Simulation summary

[DFT (PBEsol)] Nb3CN2 in Pmmm, No. 47 (remark: doubtful: it includes the strain energy of another functional's geometry): energy relative to the Pmmn order = 2.668 meV/atom
[DFT (PBEsol)] Co3PtNi8 in C2/m, No. 12: mean distance from the Co site to its 12 nearest neighbours = 2.487 Å
[r2SCAN meta-GGA] Sn2GeC in P-4m2, No. 115: density of states within about 0.2 eV of the Fermi level = 0.129 states/eV per atom
[DFT (PBE)] InN: volume = 16.1 Å³ per atom [measured: volume 15.39 Å³/atom (diffraction)]
[DFT (PBEsol)] AgTaO3 in R-3c, No. 167, +1.5% uniaxial strain parallel to [0001]: mean transverse strain = -0.534 %
[DFT (PBEsol)] TiGe in Fm-3m: density of states within about 0.2 eV of the Fermi level = 0.313 states/eV per atom, mean Fermi velocity = 3.581 10⁵ m/s, shear modulus (Hill average) = 29.53 GPa, Young's modulus (Hill average) = 81.90 GPa, elastic constant C11 = 277.6 GPa, elastic constant C12 = 42.11 GPa
[LDA (VWN)] Co2ZrSi2 in I4/mmm: density of states within about 0.2 eV of the Fermi level = 0.549 states/eV per atom
[DFT (PBE)] InAlN2 in Pmn21, No. 31, under 3 GPa pressure: lowest optical phonon at the zone centre (negative if imaginary) = 99.06 cm⁻¹
[DFT (PBEsol)] Ruddlesden–Popper KLaTiO4, under biaxial strain of +1.6% in the (001) plane, other dimensions fixed: calculated band gap = 2.33 eV [measured: unstrained KLaTiO4 (P4/nmm): band gap 4.09 eV (powder)]
[r2SCAN+rVV10] B2 MgSc in Pm-3m, No. 221: volume = 23.1 Å³ per atom
[rVV10] SiSI2 in C2/m, No. 12: volume = 32.4 Å³ per atom
[DFT (PBEsol)] NaAgB2H8 in P3m1: volume = 11.0 Å³ per atom
[HSE06@PBE] CdBiS2Cl in Pnma, No. 62, (100) biaxial strain, ε = -1%: calculated smallest direct gap = 2.946 eV
[DFT-LDA] Cd3SeTe2 in P3m1, No. 156: lowest optical phonon at the zone centre (negative if imaginary) = 26.61 cm⁻¹
[DFT (PBEsol)] In in P6/mmm, No. 191: volume = 26.4 Å³ per atom [measured: In (I4/mmm): volume 26.02 Å³/atom (diffraction)]
[DFT-LDA] BaMg2Bi2 in P-3m1, No. 164, -1.2% uniaxial strain parallel to [0001]: calculated smallest direct gap = 0.632 eV
[DFT (PBEsol)] AgInS2 in I4/mcm, No. 140: energy of formation = -0.22 eV per atom
[DFT-LDA] TiSnTe4 in P3m1: density of states within about 0.2 eV of the Fermi level = 0.609 states/eV per atom
[r2SCAN+rVV10] Si7C9 in Pmm2, No. 25, under 2 GPa pressure: density of states within about 0.4 eV of the Fermi level = 0.048 states/eV per atom
[r2SCAN meta-GGA] Ag2Cu3NiSn2 in R3m, No. 160: energy of formation = 0.13 eV per atom
[r2SCAN meta-GGA] PbSrHf2O6 in P4/mmm, No. 123 (remark: doubtful): mean electron mass = 0.83 electron masses
[DFT (PBEsol)] SrAuSi3 in I4mm, No. 107, (001) biaxial strain, ε = +0.75%: calculated band gap = 0.00 eV [measured: unstrained SrAuSi3 (BaNiSn3 type, I4mm): band gap 0 eV (a metal, no gap)]
[rSCAN] CoPd in P-6m2, No. 187: net moment = 1.16 μB per atom [measured: CoPd (alloy, Fm-3m): saturation moment per atom 1.165 μB (magnetic induction)]
[r2SCAN meta-GGA] CsCl-type PdAl: volume = 14.2 Å³ per atom